When tetragonal VCeO$_4$ in I4$_1$/amd is calculated with r2SCANh, the volume is 15 Å³/atom. In the lab, it shows a volume of 14.73 Å³/atom (diffraction). We ran optB86b-vdW on RbCuZrSe3 in Cmcm and found that its volume is 25 Å³/atom. We ran revTPSS on rocksalt BaTe and found that its volume is 44 Å³/atom. Experiment gives BaTe (Fm-3m) a volume of 42.62 Å³/atom (diffraction). We ran HSEsol on hcp Ru and found that its volume is 13 Å³/atom. In the lab, it shows a volume of 13.57 Å³/atom (diffraction).